First-principles data

* Hf2TaTiV4Ge4 (space group Amm2): BEEF-vdW calculated band gap 0.00 eV
* (100) Fe3Co2Pt4 surface (space group C2/m), 7.9 Å slab: BEEF-vdW calculated band gap 0.00 eV
* Ba4Hg2As3P (space group Cm): HSE06 density 6.239 g/cm³, mean distance to the nearest neighbour 2.933 Å, lattice constant a 17.33 Å, lattice constant b 4.565 Å, lattice constant c 8.117 Å, β of the conventional cell 90.29 °
* (001) Ni8Al surface (space group I4/mmm), 5.2 Å slab: r2SCAN magnetic moment 0.53 μB/atom
* (110) Zr4WZn3 surface (space group P4/mmm), 7.1 Å slab: HSE06 calculated band gap 0.00 eV
* Sc5Sn2Sb (space group I4/mcm), neutral Sb on the Sn site (Sb_{Sn}), 32-atom host supercell, chemical potentials taken from the elemental phases: r2SCAN formation energy -0.57 eV
* Zr2Si (space group I4/mcm), Na substituting for Si, 25% Na: PBEsol density of states within about 0.4 eV of the Fermi level 0.768 states/eV per atom
* CoNiCu2 (space group P3m1): PBEsol+DMFT largest lasting moment of a d shell in the paramagnet 0.941 μB, largest instantaneous moment of a d shell 1.636 μB
* CaInAlS4 (space group Cmcm), neutral In on the Al site (In_{Al}), 28-atom host supercell, chemical potentials taken from the elemental phases: PET-OMat-S (machine-learned potential) formation energy 1.44 eV
* VO, (11-20) film, about 9 Å thick, with S for the outermost O: r2SCAN (remark: doubtful: the cells may be in different spin or electronic states, so their differences needn't come from the stated change) work function 4.32 eV
* (001) ordered LaP0.2Sb0.8 surface (space group I4/mmm), 15.9 Å slab: PBEsol surface energy 0.57 J/m2
* pavonite (AgBi3S5): HSE06 calculated widest gap near the Fermi level 1.148 eV, calculated gap between filled and empty levels 1.148 eV [observed: band gap = 0.6 eV (polycrystal, 295 K, diffuse reflectance absorption edge)]
* (10-11) Ti2Cr2C3 surface (space group R-3m), 7.6 Å slab: PBEsol magnetic moment 0.17 μB/atom
* (010) Sc3Rh surface (space group Pnma), 4.2 Å slab: HSE06 work function 2.70 eV
* ZnVO3 (space group Pnma): HSE06 (remark: doubtful) calculated band gap 1.55 eV
* Ti5Ge3 (space group P-31m), Bi on the Ge site (Bi_{Ge}), 1 of 18 replaced: r2SCAN lattice constant a 7.583 Å, lattice constant c 5.217 Å, mean distance from the doped site to its 11 nearest neighbours 2.869 Å, change in volume per atom 1.460 %